r2SCAN+rVV10 run on orthorhombic PbO (plumbous oxide) (Cmcm) finished: E_f = -1.22 eV atom⁻¹ [experimental value: PbO (α, red, tetragonal, P4/nmm): formation enthalpy = -218.99 kJ/mol (298.15 K)]
r2SCAN run on orthorhombic Y5Pd4Si6 (Immm) finished: E_f = -1.02 eV atom⁻¹
r2SCAN run on cubic NbRuRhZn (F-43m) finished: E_f = -0.51 eV atom⁻¹
r2SCAN run on tetragonal Sr3CaCl4F4 (P4mm) finished: E_f = -3.58 eV atom⁻¹
r2SCAN run on B2 MgAg (Pm-3m) finished: E_f = -0.21 eV atom⁻¹ [experimental value: formation enthalpy = -37.6 kJ/mol, or -0.195 eV/atom (B2)]
r2SCAN+U run on monoclinic K6Cu2O5 (C2/m) finished: E_f = -1.20 eV atom⁻¹
r2SCAN+rVV10 run on triclinic C19H17NS2 (P-1) finished: E_f = 0.01 eV atom⁻¹
r2SCAN run on monoclinic Ba4Sr2Pd (C2/m) finished: E_f = -0.21 eV atom⁻¹
r2SCAN run on rhombohedral Sc4Co2RhGa (R-3m) finished: E_f = -0.59 eV atom⁻¹
r2SCAN run on tetragonal Y2RuPt3Si4 (P-4m2) finished: E_f = -1.16 eV atom⁻¹
r2SCAN run on orthorhombic Ti5CuZn4 (Pmma) finished: E_f = -0.21 eV atom⁻¹
r2SCAN+rVV10 run on tetragonal BaAgAuSb2 (P4/nmm) finished: E_f = -0.64 eV atom⁻¹
r2SCAN run on Sc4RuRh (P4/mmm) finished: E_f = -0.57 eV atom⁻¹
r2SCAN run on orthorhombic Pu3Co (Cmcm) finished: E_f = -0.03 eV atom⁻¹
r2SCAN+rVV10 run on AuAlSe2 (P21/m) finished: E_f = -0.56 eV atom⁻¹
r2SCAN run on tetragonal RaMgSi (P4/nmm) finished: E_f = -0.37 eV atom⁻¹
r2SCAN run on monoclinic Pd8Ga2Ge (C2/m) finished: E_f = -0.49 eV atom⁻¹
r2SCAN run on tetragonal CaV2As2 (I4/mmm) finished: E_f = -0.80 eV atom⁻¹
r2SCAN run on orthorhombic Zr3C2 (Fddd) finished: E_f = -0.89 eV atom⁻¹
r2SCAN run on trigonal CuInS2 (copper indium disulfide) (P3m1) finished: E_f = -0.56 eV atom⁻¹ [experimental value: CuInS2 (I-42d): formation enthalpy = -221.7 kJ/mol]
r2SCAN run on La4N2BrCl (P-6m2) finished: E_f = -1.77 eV atom⁻¹
r2SCAN+rVV10 run on rhombohedral CaHfSb2 (R-3m) finished: E_f = -0.91 eV atom⁻¹
r2SCAN+rVV10 run on tetragonal CsRbS (P4/nmm) finished: E_f = -1.24 eV atom⁻¹
r2SCAN+rVV10 run on K2Ag2BaCl6 (C2/m) finished: E_f = -1.80 eV atom⁻¹